DFT results

Formula	Space group	System	Theory	Result	expt.
C14H12O8S4	P-1	+1% uniaxial strain along [001]	r²SCAN+D3(BJ)	lattice parameter along the a axis 6.821 Å; unit-cell edge length b 7.748 Å; lattice parameter c 8.455 Å; ρ$_{calc}$ 1.718 g cm⁻³; mean nearest-neighbour distance 1.249 Å; shortest center-to-vertex distance in the S coordination polyhedron 1.736 Å	C14H12O8S4 (P-1): a = 6.867, b = 7.878, c = 8.434 Å (single crystal, 100 K, single-crystal X-ray diffraction, on the paper's own axes)
orthorhombic carbon diselenide	Cmce, #64	at 3 GPa	r²SCAN+D3(BJ)	lattice parameter along the a axis 5.973 Å; unit-cell edge length b 5.409 Å; lattice parameter c 8.649 Å; ρ$_{calc}$ 4.040 g cm⁻³; mean nearest-neighbour distance 1.690 Å	-
rhombohedral Pt$_{2}$AuSn$_{4}$	R$\bar{3}$m, #166	-	DFT (r2SCAN)	lattice parameter along the a axis 4.401 Å; lattice parameter c 27.67 Å; ρ$_{calc}$ 11.40 g cm⁻³; mean nearest-neighbour distance 2.753 Å	-
Ge3SiC2	Cm	-	DFT (r2SCAN)	lattice parameter along the a axis 11.42 Å; unit-cell edge length b 3.439 Å; lattice parameter c 4.986 Å; ρ$_{calc}$ 5.062 g cm⁻³; mean nearest-neighbour distance 1.865 Å; interaxial angle β in the conventional cell 115.3 deg	-
monoclinic Ag$_{2}$CdSiSe$_{2}$Te$_{2}$	C2, #5	-	hybrid DFT (HSE06)	lattice parameter along the a axis 13.74 Å; unit-cell edge length b 6.080 Å; lattice parameter c 6.050 Å; ρ$_{calc}$ 5.575 g cm⁻³; mean nearest-neighbour distance 2.497 Å; interaxial angle β in the conventional cell 115.0 deg	-
orthorhombic Co$_{2}$Pt	Cmcm, #63	-2.4% uniaxial strain along [100]	DFT-PBEsol	lattice parameter along the a axis 7.666 Å; unit-cell edge length b 4.502 Å; lattice parameter c 4.175 Å; ρ$_{calc}$ 14.43 g cm⁻³; mean nearest-neighbour distance 2.521 Å; shortest center-to-vertex distance in the Co coordination polyhedron 2.521 Å	-
hexagonal In$_{2}$TeSe	P$\bar{6}$m2, #187	P-6m2 order with 33% unlike pairs	HSE06+D3	lattice parameter along the a axis 4.178 Å; lattice parameter c 17.53 Å; ρ$_{calc}$ 5.468 g cm⁻³; mean nearest-neighbour distance 2.735 Å	-
monoclinic CaNb$_{2}$S$_{6}$	C2/m, #12	-3% uniaxial strain along [100]	hybrid DFT (HSE06)	lattice parameter along the a axis 11.57 Å; unit-cell edge length b 4.638 Å; lattice parameter c 8.834 Å; ρ$_{calc}$ 3.200 g cm⁻³; mean nearest-neighbour distance 2.351 Å; shortest center-to-vertex distance in the Nb coordination polyhedron 2.242 Å	-
monoclinic Sr$_{2}$GeO$_{2}$Te$_{2}$	C2/m, #12	at 1.5 GPa	hybrid DFT (HSE06)	lattice parameter along the a axis 11.87 Å; unit-cell edge length b 4.058 Å; lattice parameter c 7.641 Å; ρ$_{calc}$ 5.651 g cm⁻³; mean nearest-neighbour distance 2.303 Å; shortest center-to-vertex distance in the Sr coordination polyhedron 2.483 Å	-
IrPt5	C2/m	-	DFT (r2SCAN)	lattice parameter along the a axis 9.187 Å; unit-cell edge length b 2.777 Å; lattice parameter c 7.850 Å; ρ$_{calc}$ 21.39 g cm⁻³; mean nearest-neighbour distance 2.740 Å; interaxial angle β in the conventional cell 115.2 deg	-
TaW2Mo5	I4/mmm	-	DFT (r2SCAN)	lattice parameter along the a axis 6.341 Å; lattice parameter c 6.337 Å; ρ$_{calc}$ 13.40 g cm⁻³; mean nearest-neighbour distance 2.745 Å	-
tetragonal MgZnSn$_{2}$Sb$_{4}$	I$\bar{4}$, #82	-	DFT (r2SCAN)	lattice parameter along the a axis 6.424 Å; lattice parameter c 38.53 Å; ρ$_{calc}$ 5.101 g cm⁻³; mean nearest-neighbour distance 2.745 Å	-